Computed values

Calculations on ordered Hf₂In₀.₅Ga₀.₅ (space group Cmmm, #65) (+2.4% strain applied along the [010] axis) with PBEsol yield a density of states within about 0.2 eV of the Fermi level of 0.424 states/eV per atom, an energy relative to the unstrained cell of 1.342 meV/atom and a uniaxial stress, positive in tension of 0.781 GPa.

Calculations on La₄CoAg₂ (space group C2/m, #12) (at 6 GPa) with vdW-DF3-opt2 yield a calculated band gap of 0.00 eV.

Calculations on Ni5GaP (space group P4/mmm) (+0.8% biaxial strain in the (100) plane) with PET-OMat-S (machine-learned potential) yield an energy relative to the unstrained cell of 1.113 meV/atom and a mean in-plane stress, positive in tension of 1.902 GPa.

With PBEsol, we obtain for Sr₃Al₃Si₂VO₁₄ (space group P321, #150) a lowest optical phonon at the zone centre (negative if imaginary) of 49.76 cm⁻¹, a mean electronic relative permittivity of 3.720, a long-wavelength refractive index (mean over directions) of 1.929 and a birefringence (extraordinary less ordinary index) of 0.161.

Calculations on CrZrTaC3 (space group Imm2) with SevenNet-0 (machine-learned potential) yield a lowest optical phonon at the zone centre (negative if imaginary) of 118.7 cm⁻¹.

With r2SCAN, we obtain for Ni₃Sb (space group P6₃/mmc, #194) (at 5 GPa) a volume of 12.2 Å³ per atom. As measured, Ni3Sb (Pmmn) at ambient pressure has a volume of 13.02 Å³/atom (diffraction).

With vdW-DF-cx, we obtain for Ca₂PdPt₅Al₄ (space group Cmmm, #65) a formation energy of -0.98 eV per atom.

Calculations on In5GeS4 (space group I4/m) (on the lattice of Sc5GeS4) with r2SCAN yield a mean distance to the nearest neighbour of 2.600 Å and a mean distance from the In site to its 6 nearest neighbours of 2.644 Å.

With PBEsol+DMFT, we obtain for BaSrScFeO₆ (space group F4̄3m, #216) a largest lasting moment of a d shell in the paramagnet of 2.887 μB and a largest instantaneous moment of a d shell of 3.146 μB.

Calculations on LiYO₂ (space group P4/nmm, #129) (fixed LiBiO₂ cell) with DD-RSH-CAM yield a calculated smallest direct gap of 4.711 eV and a median energy of the optical transitions of 11.51 eV.

Calculations on Sr2Ca2Sb2S (space group I4/mmm) with BEEF-vdW yield a formation energy of -1.37 eV per atom.

Calculations on LiICl₂ (space group P6₃/mmc, #194) (at 1 GPa) with r2SCAN yield a calculated band gap of 0.89 eV.

With PET-MAD-S 1.6 (machine-learned potential), we obtain for Ca₂MgAg₄Ga₃ (space group P4̄m2, #115) an elastic constant C44 of 26.14 GPa and a Poisson's ratio (Hill average) of 0.397.

With LDA, we obtain for Y₂TiPd₆ (space group P6/mmm, #191) (remark: doubtful) a net magnetic moment of 0.00 μB per atom.

With r2SCAN, we obtain for MnFeIr₂Co₂Pb₂ (space group P4̄m2, #115) a formation energy of 0.13 eV per atom.

With HSE06, we obtain for In₂F₃ (space group C2/m, #12) a calculated band gap of 1.67 eV.

Calculations on WCo₂ (space group Fd3̄m, #227) (FM ordering) with WC (remark: doubtful: it includes the strain energy of another functional's geometry) yield a formation energy of -0.03 eV per atom.

Calculations on ordered Ba₀.₅Ca₀.₅Te (space group P4/mmm, #123) with SCAN yield a formation energy of -1.85 eV per atom.

Calculations on Ni2Ag2In5Bi (space group P3m1) (+1.5% biaxial strain in the (0001) plane) with r2SCAN+rVV10 yield a calculated band gap of 0.00 eV.

Calculations on GaB₄As₃PSb (space group P1, #1) ((100) biaxial strain, ε = +2%) with r2SCAN (remark: doubtful) yield a mean electron effective mass of 0.32 electron masses.

With optB88-vdW, we obtain for VOI (space group P2/c, #13) a largest spin moment on one atom of 1.620 μB.

Calculations on ZrTi3S8 (space group R-3m) with r2SCAN0 yield a calculated band gap of 1.63 eV.

Calculations on YAu₃B₂ (space group P6/mmm, #191) with PBEsol yield a density of states within about 0.2 eV of the Fermi level of 0.535 states/eV per atom, a shear modulus (Hill average) of 52.46 GPa, a Young's modulus (Hill average) of 142.4 GPa, an elastic constant C11 of 215.5 GPa, an elastic constant C12 of 132.7 GPa and an elastic constant C13 of 139.4 GPa.

With PBEsol, we obtain for ordered LaZn₀.₂₅Cd₀.₅Hg₀.₂₅Si (space group C2, #5) (at 4.5 GPa) a volume of 22.4 Å³ per atom.

With r2SCAN, we obtain for Ag₂ZrSSe₂ (space group Cmc2₁, #36) a calculated smallest direct gap of 1.115 eV.

Calculations on C12H24N2S2 (space group P-1) (at 1.5 GPa) with HSE06+D3(BJ) yield a calculated smallest direct gap of 3.052 eV and a hole mass (harmonic mean over directions) of 5.798 m_e.

With r2SCAN, we obtain for Pt₅GaAs (space group P4/mmm, #123) a reflectance at 589 nm of 64.81 %, a refractive index at 589 nm of 3.954, an extinction coefficient at 589 nm of 4.516 and an extinction coefficient at 193 nm of 1.880.

With HSE06, we obtain for CrIn₂Se₂S₂ (space group Imma, #74) (FM ordering) a net magnetic moment of 0.55 μB per atom.

With PBEsol, we obtain for RbMgBiCl₆ (space group P312, #149) a lowest optical phonon at the zone centre (negative if imaginary) of 31.78 cm⁻¹, a mean electronic relative permittivity of 2.973, an onset of strong absorption (10 per μm) of 4.080 eV, a reflectance at 589 nm of 10.76 %, a refractive index at 589 nm of 1.976 and an extinction coefficient at 589 nm of 0.000.

With MACE-MPA-0 (machine-learned potential), we obtain for Ti₂Co₃Ga (space group R3̄m, #166) a formation energy of -0.38 eV per atom.

With PBEsol, we obtain for Na₂MnF₆ (space group P3̄1m, #162) (spin-restricted) a volume of 12.4 Å³ per atom.

With PBEsol, we obtain for Sr₄MgO₅ (space group I4/m, #87) a bulk modulus of 98 GPa.